First-principles data

crystal  space group  system  experiment  theory  remark  result
ZnRu3V2  P4/mmm, tetragonal  -  -  r²SCAN  -  N(E) within ~0.4 eV of EF 0.621 states/eV per atom
WB2  R-3m  Ti substituting for W, 25% Ti  -  M06-SX  -  N(E) within ~0.4 eV of EF 0.175 states/eV per atom
Zr2AgIn  I4/mmm  neutral Zr-on-In antisite, 32-atom cell  -  PBEsol  -  N(E) within ~0.4 eV of EF 0.991 states/eV per atom
ZnAg5Sb  P4/mmm, tetragonal  In_{Zn}, 12.5% In  -  r²SCAN  doubtful  N(E) within ~0.4 eV of EF 0.335 states/eV per atom
Bi2Te3-type diindium tritelluride  R-3m, rhombohedral  -  -  PBEsol+D3(BJ)  -  N(E) within ~0.4 eV of EF 0.370 states/eV per atom
Ge5Si5C2  P1, triclinic  V_{C}^× (next to 1 Ge and 3 Si), 24-atom cell  -  r2SCAN+SOC  -  N(E) within ~0.4 eV of EF 0.174 states/eV per atom
Ag5AuY6  P2/m, monoclinic  -  -  SOGGA  -  N(E) within ~0.4 eV of EF 0.772 states/eV per atom
RhRu5Ta2  Amm2, orthorhombic  -  -  r2SCAN+SOC  -  N(E) within ~0.4 eV of EF 1.016 states/eV per atom
MoTi5Se8  P1, triclinic  far pair  -  PBEsol  -  N(E) within ~0.4 eV of EF 0.547 states/eV per atom; pairwise interaction energy ΔE_int (positive = repulsive) -0.097 eV
CoNi7Ge4  Pm  Cu substituting for Ni (site 2 of 7), 1 in 14  -  r²SCAN  -  N(E) within ~0.4 eV of EF 0.476 states/eV per atom
Cu2LaGeSi  I4mm, tetragonal  Al_{Si}, 1 in 5  -  r2SCAN+rVV10  -  N(E) within ~0.4 eV of EF 0.301 states/eV per atom
Cr3Mo4  P6/mmm, hexagonal  -  -  HSE06  -  N(E) within ~0.4 eV of EF 0.653 states/eV per atom
VCo3  Pm-3m  Rh substituting for Co, 1 in 24  -  PBEsol  -  N(E) within ~0.4 eV of EF 0.995 states/eV per atom
ZnCo2ScGe2  P-3m1, trigonal  Cd_{Zn}, 1 in 6  -  PBEsol  -  N(E) within ~0.4 eV of EF 0.672 states/eV per atom
W7Ta  P4/mmm, tetragonal  Nb_{Ta}, 1 in 4  -  r2SCAN+rVV10  -  N(E) within ~0.4 eV of EF 0.366 states/eV per atom
MnRhP  P31m  Ru substituting for Rh, 1 in 9  -  mBEEF  -  N(E) within ~0.4 eV of EF 0.422 states/eV per atom; spin polarization ratio near the Fermi energy -49.03 %; total spin moment per cell 29.64 Bohr magnetons; largest local spin magnetic moment μ_spin 3.626 Bohr magnetons
Sn8InCu4Au3  P3m1, trigonal  V_{Sn}^× (site 4 of 8), 48-atom cell  -  HSE06  -  N(E) within ~0.4 eV of EF 0.351 states/eV per atom
SnWTa2S8  P1, triclinic  N_{S} (site 4 of 8), 1 in 16  -  HSE12s  -  N(E) within ~0.4 eV of EF 0.245 states/eV per atom
Hf2CN  I41/amd, tetragonal  O_{N}, 1 in 8  -  r2SCAN+D3(BJ)  -  N(E) within ~0.4 eV of EF 0.213 states/eV per atom
V2Se3  C2/m, monoclinic  v_{Se}^× (site 1 of 3), 30-atom cell  -  r2SCAN+D3(BJ)  doubtful  N(E) within ~0.4 eV of EF 0.311 states/eV per atom; spin polarization ratio near the Fermi energy 5.05 %; total spin moment per cell 2.007 Bohr magnetons; largest local spin magnetic moment μ_spin 1.914 Bohr magnetons
Ta5GaSi2  I4/mcm  neutral Ga vacancy, 32-atom cell  -  SCAN+rVV10  -  N(E) within ~0.4 eV of EF 0.411 states/eV per atom
Ba2Mg3Al  R-3m  neutral Mg vacancy, 24-atom cell  -  LDA  -  N(E) within ~0.4 eV of EF 0.824 states/eV per atom
InAgAu2Y3Mg2  Cm, monoclinic  Pt_{Au}, 1 in 6  -  r²SCAN  -  N(E) within ~0.4 eV of EF 0.626 states/eV per atom
Mn2YSi2  I4/mmm, tetragonal  -  ordered moment 2.4 μB (for Mn, 80 K, neutron powder diffraction)  SCAN+rVV10  -  N(E) within ~0.4 eV of EF 0.489 states/eV per atom; spin polarization ratio near the Fermi energy -31.00 %; largest local spin magnetic moment μ_spin 2.290 Bohr magnetons